First-principles data

## β-cristobalite-type GeO2 (I-42d)
PBEsol results
remark: doubtful
average volume per atom: 16.1 Å^3/atom
lab value: GeO2 (P42/mnm): volume 9.21 Å³/atom (diffraction)

## chalcopyrite copper aluminum selenide (I-42d)
PBEsol+D3 results
average volume per atom: 21.1 Å^3/atom
lab value: volume 21.54 Å³/atom (diffraction)